Simulation summary

intermetallic Nb$_{2}$RuAg$_{3}$ (P6$_{3}$/mmc) was studied in PET-OMat-S (machine-learned potential), where its E$_{f}$ equals 0.50 eV/atom.
Measurements on unstrained ScVO4 (I41/amd) find a volume of 11.79 Å³/atom (296 K, diffraction). Within r2SCAN, zircon-type ScVO$_{4}$ (I4$_{1}$/amd) (+3% biaxial strain in the (110) plane) is found to have an average volume per atom of 12.1 Å³/atom.
In experiments on NbIr (phase not stated), the band gap is 0 eV (a metal, no gap). Within vdW-DF3-opt2, intermetallic NbIr (Pmma) is found to have a calculated bandgap of 0.00 eV.
Within r2SCAN, Ni5O8 (F-43m) (remark: doubtful) is found to have an average volume per atom of 9.8 Å³/atom.
W2IrRh3Al2 (Fmm2) was studied in r2SCAN, where its average volume per atom equals 13.9 Å³/atom.
HfRu3C (Pm-3m) was studied in HSE06, where its density of states N(E) averaged over approximately E$_{F}$ ± 0.2 eV equals 0.180 states/eV per atom.
Within OFR2, YInOTe2 (P4/nmm) (on the lattice of YInOSe2) is found to have a density of states N(E) averaged over approximately E$_{F}$ ± 0.2 eV of 0.203 states/eV per atom.
Cd$_{2}$SeTe (P$\bar{4}$m2) (+3% uniaxial strain along [100], other dimensions held) was studied in PBEsol, where its calculated smallest valence-to-conduction band gap at the same k-point equals 0.289 eV.
YGeTeO$_{6}$ (P312) was studied in RPA@r2SCAN, where its E$_{f}$ equals -2.03 eV/atom.
Within HSE06, SiMnSe$_{4}$ (C2/m) (-1% biaxial strain in the (100) plane) is found to have a calculated bandgap of 0.00 eV.
intermetallic Pd$_{4}$In$_{3}$Sn$_{3}$ (Pm) was studied in r2SCAN, where its density of states N(E) averaged over approximately E$_{F}$ ± 0.4 eV equals 0.348 states/eV per atom and its total energy with respect to the P2/c-ordered phase equals -4.428 meV per atom.
When BaNb2O6 (P21/c) is measured, the volume is 13.86 Å³/atom (diffraction). barium niobium oxide (BaNb$_{2}$O$_{6}$) (Pbcn) was studied in MACE-MPA-0 (machine-learned potential), where its average volume per atom equals 15.4 Å³/atom.